Computed values

NiCu3 (C2/m), +1.5% biaxial strain in the (001) plane / EAM (force field) / volume per atom: 11.8 Å3/atom
SrRuO₃ (I4/mcm, No. 140) / r2SCAN / volume per atom: 12.2 Å3/atom [experimental value: SrRuO3 (Pnma): volume = 12.08 Å³/atom (diffraction)]
hexagonal GaN, +0.5% biaxial strain in the (0001) plane / r2SCAN / volume per atom: 11.8 Å3/atom [experimental value: unstrained GaN (P63mc): volume = 11.52 Å³/atom (diffraction)]
γ′-TaCo₃ / SevenNet-0 (machine-learned potential) / volume per atom: 12.1 Å3/atom [experimental value: volume = 12.36 Å³/atom (diffraction)]
SnMgO₂ (Imma, No. 74) / LDA / volume per atom: 16.0 Å3/atom
NbWMo2 (Fm-3m) / PBEsol / volume per atom: 15.8 Å3/atom
Ta3VO10 (Amm2), +1.5% biaxial strain in the (100) plane / PBE / volume per atom: 17.3 Å3/atom
BeLa₃PS₄ (P4̄3m, No. 215), -1% biaxial strain in the (001) plane / PBEsol / volume per atom: 24.7 Å3/atom
W3HfSi5 (Cm) / PBEsol / volume per atom: 14.7 Å3/atom
Ba3SnS5 (I4/mcm), +2% biaxial strain in the (001) plane / PBEsol / volume per atom: 28.5 Å3/atom
RbZr₂PCl₆ (P4/mmm, No. 123) / PET-OMat-S (machine-learned potential) / volume per atom: 27.2 Å3/atom
Mo₂CoNiP₂ (P6̄2m, No. 189), -1% biaxial strain in the (0001) plane / MACE-MPA-0 (machine-learned potential) / volume per atom: 11.8 Å3/atom
Cr₂FeRuN (P4/mmm, No. 123), +1% biaxial strain in the (110) plane / PBEsol / volume per atom: 10.5 Å3/atom
AlTaO₄ (Cmmm, No. 65), +2% biaxial strain in the (100) plane / PET-OMAD-S (machine-learned potential) / volume per atom: 10.7 Å3/atom [experimental value: unstrained AlTaO4 (C2/m): volume = 11.73 Å³/atom (diffraction)]
InGa3AlN5 (Cm), +1% uniaxial strain along [100] / SevenNet-l3i5+D3(BJ) (machine-learned potential) / volume per atom: 12.1 Å3/atom
AgCd (Pm3̄m, No. 221) / PBE+D3(BJ) / volume per atom: 18.3 Å3/atom [experimental value: volume = 18.46 Å³/atom (diffraction)]